{"formula": "InAl3AsSb3", "sg": "Cm", "xc": "HSEsol", "calculated smallest direct gap [eV]": 0.990}
{"formula": "BeZn7Te8", "sg": "Amm2", "case": "cadmium replacing zinc (site 2 of 4), 1 of 14 replaced", "xc": "TM", "calculated maximum gap around the Fermi energy [eV]": 1.654, "calculated HOMO-LUMO gap [eV]": 1.654}
{"formula": "ScCu2Al3", "sg": "P6/mmm", "case": "neutral scandium-on-copper antisite, simulation box of 36 atoms", "xc": "LDA", "electronic DOS in a window of about ±0.4 eV centered on the Fermi energy [states/eV per atom]": 0.413}
{"formula": "Hg2TeO4", "sg": "P2/c", "xc": "PBEsol", "calculated E_gap [eV]": 0.43}
{"formula": "CdSnO3(010) surface", "sg": "P21/m", "case": "thickness t = 11.4 Å", "lab value": "bulk CdSnO3 (Pnma): band gap = 3.0 eV (powder)", "xc": "SG4", "calculated E_gap [eV]": 0.82}
{"formula": "SrGaAlSe4(101) surface", "sg": "P4/nbm", "case": "thickness t = 4.8 Å", "xc": "r2SCAN+rVV10", "CBM depth below vacuum [eV]": 3.04}
{"formula": "Ba3Sc2Bi4", "sg": "C2/m", "xc": "PET-OMat-S (machine-learned potential)", "isotropic shear modulus μ (Hill approximation) [GPa]": 11.47, "aggregate Young's modulus Y (VRH) [GPa]": 29.23, "Voigt-Reuss-Hill Poisson ratio ν_VRH": 0.274, "speed of sound (longitudinal, polycrystalline) [km/s]": 2.452, "transverse elastic wave velocity in the polycrystal [km/s]": 1.368, "θD^el [K]": 132.3}
{"formula": "NbPtSi(001) surface", "sg": "Pnma", "case": "thickness t = 11.0 Å", "xc": "HSE06", "WF [eV]": 4.52}